DFT results

[DFT (LDA)] lead titanate (PbTiO3) (P4mm) (remark: doubtful): low-frequency dielectric constant = 146.6 [lab value: static permittivity 190 (perovskite, practical ceramic, possibly modified)]
[DFT (LDA)] LaAsO4 (I41/amd), at 12 GPa: low-frequency dielectric constant = 9.8
[DFT-PBEsol] alpha-cristobalite SiO2 (P41212): low-frequency dielectric constant = 4.0 [lab value: static permittivity 3.81 (cristobalite, ceramic, microwave frequency)]
[r²SCAN+D3(BJ)-ATM] potassium trisulfide (K2S3) (Cmc21): low-frequency dielectric constant = 6.6
[DFT-PBEsol] InAl3N4 (P3m1): low-frequency dielectric constant = 9.8
[DFT-PBEsol] anti-CdCl2-type cesium oxide (R-3m), -3.6% biaxial strain in the (0001) plane, other dimensions held (remark: doubtful): low-frequency dielectric constant = 11.3
[DFT (r2SCAN)] MgIn2HfO6 (P-3m1), +1.5% uniaxial strain along [11-20]: low-frequency dielectric constant = 19.4
[DFT (LDA)] alpha-CsCl (Pm-3m), at 0.5 GPa: low-frequency dielectric constant = 7.0 [lab value: CsCl (Pm-3m) at ambient pressure: static permittivity 7.2 (table mostly at 300 K)]
[DFT-PBE] KYS2 (R-3m): low-frequency dielectric constant = 12.4
[DFT-PBEsol] InAlO3 (R32), +0.75% uniaxial strain along [0001]: low-frequency dielectric constant = 13.1
[DFT-PBE] ordered Mg0.25Zn0.75O (P3m1) (remark: doubtful): low-frequency dielectric constant = 9.1
[DFT-PBEsol] Na2PdC2 (P-3m1), +2.4% biaxial strain in the (0001) plane (remark: doubtful): low-frequency dielectric constant = 13.2
[DFT-PBE] rock-salt lithium chloride (Fm-3m): low-frequency dielectric constant = 14.9 [lab value: static permittivity 11.86 (293 K)]
[DFT-PBEsol] ordered Cd0.2Mg0.8O (I-4m2): low-frequency dielectric constant = 6.9
[DFT-PBE] wurtzite beryllium sulfide: low-frequency dielectric constant = 7.3
[PBE+D3(BJ)] ordered W0.5Mo0.5SSe (P-6m2), +1% biaxial strain in the (0001) plane, other dimensions held (remark: doubtful): low-frequency dielectric constant = 13.5
[DFT-PBEsol] ScBN2 (P3m1): low-frequency dielectric constant = 35.9
[DFT-PBEsol] ordered ZnS0.4Se0.4Te0.2 (I-4m2) (remark: doubtful): low-frequency dielectric constant = 10.4
[DFT-PBE] calcium fluoride (CaF2) (P42/mnm): low-frequency dielectric constant = 6.7 [lab value: CaF2 (Fm-3m): static permittivity 6.8 (at 300 K, by the method of substitution, on single crystals)]
[DFT-PBEsol] boron nitride (BN) (F-43m), at 4.5 GPa: low-frequency dielectric constant = 6.8 [lab value: BN (cubic, F-43m) at ambient pressure: static permittivity 7.1 (300 K, IR reflectivity)]
[DFT-PBEsol] Li4AsH (I41/a), -1.5% uniaxial strain along [001]: low-frequency dielectric constant = 21.7
[DFT-PBEsol] PdPtBr4 (Pc) (remark: doubtful): low-frequency dielectric constant = 11.2
[DFT-PBEsol] ordered Zr0.5Ti0.5CoBi (P-4m2) (remark: doubtful): low-frequency dielectric constant = 32.6
[DFT-PBEsol] ferroelectric lithium niobate (R3c), -1.5% biaxial strain in the (10-10) plane, other dimensions held: low-frequency dielectric constant = 37.6 [lab value: unstrained LiNbO3 (R3c): static permittivity 28 (single crystal, along polar axis)]
[DFT-PBE] ordered Mg0.75Zn0.25O (Pm-3m): low-frequency dielectric constant = 13.8
[DFT-PBEsol] MgScS2I (I-4m2): low-frequency dielectric constant = 18.9
[DFT (LDA)] tetragonal hafnium oxide: low-frequency dielectric constant = 40.5 [lab value: HfO2 (phase not stated): static permittivity 24]
[PBE+D3(BJ)] ordered WS1.5Se0.5 (P3m1), at 1.5 GPa: low-frequency dielectric constant = 12.6
[DFT-PBEsol] LaOF (P4/nmm) (remark: doubtful): low-frequency dielectric constant = 35.7
[DFT-PBE] InP (P63mc), at 10 GPa (remark: doubtful): low-frequency dielectric constant = 11.8 [lab value: InP (cubic, F-43m) at ambient pressure: static permittivity 12.35]
[DFT-PBE] ordered Ba0.5Sr0.5F2 (P4/mmm), -1% biaxial strain in the (100) plane: low-frequency dielectric constant = 8.3
[DFT-PBEsol] α-LiAlO2 (R-3m), +2.4% biaxial strain in the (0001) plane, other dimensions held: low-frequency dielectric constant = 13.3